Calculations on Mn3SiC (I4/mcm) with DFT (PBE) yield a formation energy of -0.24 eV atom⁻¹. Calculations on Ge$_7$C (P3m1, #156) ((0001)-plane biaxial strain: +0.8%) with r2SCAN meta-GGA (remark: doubtful: the k-mesh, or the interpolation on it, may be too coarse) yield a density of states within about 0.2 eV of the Fermi energy of 0.062 states/eV per atom. With SevenNet-0 (machine-learned potential), we obtain for 2H delafossite AuAlO$_2$ (remark: without LO-TO splitting) a highest-frequency Γ mode without LO–TO splitting of 669 cm^-1. With vdW-DF-C09, we obtain for Mg$_3$Zn$_2$CdO$_6$ (Pm, #6) (under uniaxial strain of -2.4% in the [010] direction, other dimensions fixed) a theoretical E$_{gap}$ of 1.21 eV. With DFT (PBEsol), we obtain for Cs$_2$CdS$_2$O$_6$ (R-3m, #166) (at a pressure of 1.5 GPa) an a-axis lattice constant of 5.599 Å, a c of 20.32 Å, a density of 4.861 g/cm³, a mean distance to the closest neighbouring atom of 1.894 Å, a shortest O nearest-neighbour distance of 1.551 Å and a d$_{max}$ from O to its first coordination shell of 1.551 Å. With DFT (PBEsol), we obtain for ZrPtGe (F-43m) a total (electronic + ionic) dielectric constant of 20.8. Calculations on TaTi$_2$C$_2$Si (P3m1, #156) with PET-OMat-S (machine-learned potential) yield a formation energy of -0.81 eV atom⁻¹. Calculations on ordered Ga$_{0.8}$Al$_{0.2}$As (Imm2, #44) (-0.75% [100] uniaxial strain) with DFT (PBEsol) yield a hole conductivity effective mass (directional harmonic mean) of 0.100 m_e, an energy relative to the unstrained structure of 0.453 meV per atom and a σ (uniaxial, tension positive) of -0.832 GPa. With DFT (PBEsol), we obtain for WTi3Si4 (Pmm2) (+1% biaxial strain in the (010) plane) a d$_{max}$ from Si to its first coordination shell of 3.001 Å and an out-of-plane strain ε$_⊥$ for the (010) orientation of -0.732 %. With r2SCAN meta-GGA, we obtain for KLaHf$_2$O$_6$ (P4/mmm, #123) a formation energy of -3.65 eV atom⁻¹. Calculations on ReMoO$_6$ (P4/mmm, #123) (-1% [100] uniaxial strain) with r2SCAN meta-GGA yield a density of states within about 0.2 eV of the Fermi energy of 0.156 states/eV per atom, an energy relative to the unstrained structure of 2.708 meV per atom and a σ (uniaxial, tension positive) of -6.618 GPa. With PBE+D3(BJ), we obtain for ordered AlTe$_{0.25}$Se$_{0.5}$S$_{0.25}$ (P3, #143) a density of 3.505 g/cm³, a mean distance to the closest neighbouring atom of 2.430 Å, an a-axis lattice constant of 6.516 Å and a c of 16.45 Å. With vdW-DF2, we obtain for KNaFeF4 (I4mm) (at 9 GPa) a largest on-site spin moment of 3.475 μ_B. Calculations on MoPF (P-6m2, #187) with PBE+D3(BJ) yield a density of states within about 0.2 eV of the Fermi energy of 0.805 states/eV per atom, a spin polarisation in the vicinity of the Fermi level of 38.24 % and a largest on-site spin moment of 0.447 μ_B. With r2SCAN meta-GGA, we obtain for Mo a density of states within about 0.2 eV of the Fermi energy of 0.560 states/eV per atom, an average v$_F$ of 8.275 10⁵ m/s, an isotropic shear modulus μ (Hill approximation) of 122.6 GPa, a Hill-averaged Young's modulus of 319.9 GPa, an elastic stiffness coefficient c$_{11}$ of 488.4 GPa and an elastic stiffness coefficient c$_{12}$ of 165.4 GPa. In experiments on Mo (Im-3m), the shear modulus is 116 GPa (bcc), the Young's modulus is 324 GPa (bcc), the C11 is 463.7 GPa (bcc, 298 K) and the C12 is 179 GPa (single crystal). Calculations on TiSiO$_4$ (Cmmm, #65) with LDA+U yield a theoretical direct band gap of 1.278 eV. With r2SCAN meta-GGA, we obtain for Ag$_5$Pb$_2$O$_6$ (P-31m, #162) an a-axis lattice constant of 5.958 Å, a c of 6.466 Å, a density of 8.768 g/cm³, a mean distance to the closest neighbouring atom of 2.169 Å, a shortest O nearest-neighbour distance of 2.120 Å and a d$_{max}$ from O to its first coordination shell of 2.312 Å. Experimentally, it has a = 5.932, c = 6.41 Å (hexagonal layered, Kagome silver layers, powder, diffraction). Calculations on Janus SnSSe (+1.2% [11-20] uniaxial strain) with PBE+D3(BJ) (remark: doubtful) yield a total (electronic + ionic) dielectric constant of 18.7. With DFT (PBEsol), we obtain for calcite-type ZnCO$_3$ (under uniaxial strain of -3.6% in the [0001] direction, other dimensions fixed) an energy relative to the unstrained structure of 6.853 meV per atom and a σ (uniaxial, tension positive) of -6.076 GPa. Calculations on Eu$_2$NdMn$_6$Si$_6$ (I4/mmm, #139) with PBE+U yield an a-axis lattice constant of 3.979 Å and a c of 31.94 Å. With DFT (PBE), we obtain for Ge2BiSbTe5 (P1) (P1 order with 67% unlike pairs) a volume of 32.8 Å³ per atom. Calculations on CuInC$_2$O$_6$ (R-3, #148) (at a pressure of 1.5 GPa) with HSE06 hybrid DFT yield a theoretical direct band gap of 2.110 eV. Calculations on PtGe (Pm-3m) with r2SCAN meta-GGA yield a density of states within about 0.2 eV of the Fermi energy of 0.456 states/eV per atom and an average v$_F$ of 8.395 10⁵ m/s. With r2SCAN meta-GGA, we obtain for NiAs-type PtBi a density of states within about 0.2 eV of the Fermi energy of 0.439 states/eV per atom and an average v$_F$ of 9.509 10⁵ m/s.